- Mn₂GeSe₄ (101) surface (I4̄2m, #121), 15.2 Å film: MGGAC (remark: not the ground state) maximum site-projected spin moment 4.508 μB
- ε-HFeO₂: HSE06 maximum site-projected spin moment 4.275 μB; vs measured: HFeO2 (α (goethite), Pnma): ordered moment = 4 μB (for Fe)
- LaFeO3 (Imma): HSE12s maximum site-projected spin moment 4.294 μB; vs measured: LaFeO3 (Pnma): ordered moment = 4.65 μB (for Fe, 43 K, neutron powder diffraction)
- KMnCO₃F (P6̄c2, #188): PBEsol+U (remark: not the ground state) maximum site-projected spin moment 4.703 μB